compound & space group & system & experimental value & functional & remark & result \\
\hline
mercury zinc telluride HgZn4Te5 & I-4m2 & shear strain of +1.2% between the [100] and [001] directions & - & DFT (PBEsol) & - & total energy per atom referenced to zero strain 0.380 meV per atom; shearing stress (τ) 0.348 GPa \\
rubidium silver oxide Rb3AgO2 & Ibam & - & - & vdW-DF-cx & - & formation energy per atom -1.08 eV atom⁻¹ \\
FeAu3 & Pmmn & on the lattice of TaAu3 & - & PET-OMat-S (machine-learned potential) & without LO-TO splitting & highest optical phonon frequency at Γ 147 cm^-1 \\
GaB3N3As & R3m & - & - & r2SCAN meta-GGA & without LO-TO splitting & highest optical phonon frequency at Γ 1174 cm^-1 \\
silver aluminum disulfide & P3m1 & -0.5% biaxial strain parallel to (10-10) & unstrained AgAlS2 (I-42d): band gap = 3.13 eV (single crystal, room-temperature gap) & r2SCAN+D3(BJ) & - & computed band gap E_g 2.39 eV \\
Zr4SiC2S & P-6m2 & - & - & PET-OMat-S (machine-learned potential) & - & K_0 151 GPa \\
magnesium metasilicate post-perovskite & Cmcm & - & MgSiO3 (Pbca): volume = 10.41 Å³/atom (diffraction) & MACE-MPA-0 (machine-learned potential) & - & V/N 8.4 Å3/atom \\
BaGeP2S8 & C2/m & - & - & HISS+SOC & - & V/N 23.2 Å3/atom \\
zincblende boron monoarsenide & - & +1% uniaxial strain parallel to [001] & unstrained BAs (F-43m): volume = 13.63 Å³/atom (diffraction) & r2SCAN meta-GGA & - & V/N 13.8 Å3/atom \\
KNbO3 & P4mm & +1% uniaxial strain along [001] & unstrained KNbO3 (orthorhombic perovskite, Amm2): highest zone-centre phonon = 602 cm⁻¹ (ceramic, 300 K, Raman scattering) & r2SCAN meta-GGA & without LO-TO splitting & highest optical phonon frequency at Γ 636 cm^-1 \\
Zr-Au-Ag compound Zr2AuAg & P4mm & - & - & DFT (PBEsol) & - & θ_D from the mean sound velocity 294.4 K \\
cesium tin oxide Cs2Sn2O3 & R-3m & - & Cs2Sn2O3 (Pnma): volume = 26.63 Å³/atom (diffraction) & DFT (PBEsol) & - & V/N 25.5 Å3/atom \\
indium zirconium fluoride In2ZrF6 & C2/m & -2% uniaxial strain parallel to [100] & - & PET-MAD-S 1.6 (machine-learned potential) & - & V/N 19.2 Å3/atom \\
indium gallium oxide In3GaO6 & Cmc21 & at 12 GPa & - & r2SCAN meta-GGA & - & lattice parameter a 8.350 Å; lattice parameter b 10.48 Å; unit cell dimension c 5.154 Å; ρ_calc 7.516 g/cm3; average nearest-neighbor distance 1.953 Å; mean distance between the indium site and the 7 closest atoms 2.216 Å \\
PNO2Br6 & C2/m & - & - & r2SCAN+D3(BJ) & without LO-TO splitting & highest optical phonon frequency at Γ 2381 cm^-1 \\
Ba2Te2Se3S & Fmm2 & - & - & HSE06 hybrid DFT & doubtful: the cell and its end members may not have kept one structure & mixing enthalpy with respect to P4mm BaTeSe2 and P4mm BaTeS2 6.985 meV per atom \\